DFT results

## Cu2GeS2Te in Imm2
PBEsol results
B0: 75 GPa

## BaPtGa2 (11-20) in No. 166, 8.6 Å thick film
HSE06 results
work function: 3.19 eV

## SiC2N4 in No. 224
PBEsol results
remark: doubtful: two programs disagree under PBEsol
formation energy: -0.25 eV atom⁻¹

## LaSc2NO2 in No. 164, neutral Sc vacancy, 24-site supercell
LAK results
N(E) within ~0.4 eV of EF: 0.189 states/eV per atom

## rocksalt indium monoarsenide
MS-B86bl results
mean atomic volume: 23.1 Å³/atom
experiment: InAs (F-43m): volume = 27.79 Å³/atom (diffraction)

## CsK2InBr4 in No. 139
r²SCAN-L results
me*: 0.54 m_0

## TaW5Mo4 (110) in No. 123, 4.5 Å thick film
PBEsol results
specific surface energy: 3.22 J/m2

## B2 IrAl, Al-site Pb, Pb doping level: 6.25%
TM results
N(E) within ~0.4 eV of EF: 0.505 states/eV per atom

## L12 Pd3Sn in Pm-3m, Cr substituting for Sn, 1 in 8
r²SCAN+rVV10 results
substitution energy E_sub: 1.77 eV

## ferroelectric lithium metatantalate
HSE06 results
computed max. energy gap near EF: 5.370 eV
computed energy gap between occupied and unoccupied states: 5.370 eV
experiment: optical gap = 4.64 eV (single crystal, optical absorption)

## TiAu3Zn2 (110) in No. 123, 4.3 Å thick film
WC results
remark: doubtful: it includes the strain energy of another functional's geometry
specific surface energy: 1.53 J/m2

## In3Ga2Te3Se2 in No. 139
optPBE-vdW results
remark: doubtful: it includes the strain energy of another functional's geometry
formation energy: -0.29 eV atom⁻¹

## TiNi2 in No. 194
PET-OMat-S (machine-learned potential) results
mean atomic volume: 12.5 Å³/atom

## Cd2Hg2ZnS5 in No. 8, neutral Cd on the Hg site (site 1 of 2), vs. pure elements, 50 atoms/cell
PBEsol results
defect formation enthalpy ΔHf: -0.90 eV

## K2I3Br in C2/m
PBEsol results
formation energy: -1.14 eV atom⁻¹

## CsGaH4 in No. 62, Ga-site Sn, Sn doping level: 25%
PBEsol results
remark: doubtful
computed max. energy gap near EF: 0.786 eV

## Cu2InAlS4 (100) in No. 121, 5.4 Å thick film
PBEsol results
ionization energy: 5.16 eV

## L12 MnPt3, Pt-site Ni, 1 in every 24 substituted
r2SCAN results
N(E) within ~0.4 eV of EF: 0.652 states/eV per atom
spin polarization near EF: 11.56 %
net spin magnetisation per cell: 36.65 μ_B
largest atomic spin magnetic moment: 3.976 μ_B

## K4ThO4 in C2/m
HSEsol+SOC results
computed minimum direct band gap: 2.643 eV

## FeGa4In in No. 140
r2SCAN results
magnetic moment per atom: 0.30 μB/atom

## KIrS2 in P-3m1, (11-20) surface, 3.7 Å film
PBEsol results
conduction band minimum below the vacuum level: 2.93 eV

## LaMnRhGe2 in I-4m2, neutral Mn-on-Rh antisite, 30-atom cell, from the pure elements
PBEsol results
defect formation enthalpy ΔHf: 1.18 eV

## Ca4Ga2Al in R-3m, (10-11) surface, 4.4 Å film
LDA results
computed band gap: 0.00 eV

## Ru2ZnAl3 in No. 123
optB86b-vdW results
remark: doubtful: it includes the strain energy of another functional's geometry
formation energy: -0.50 eV atom⁻¹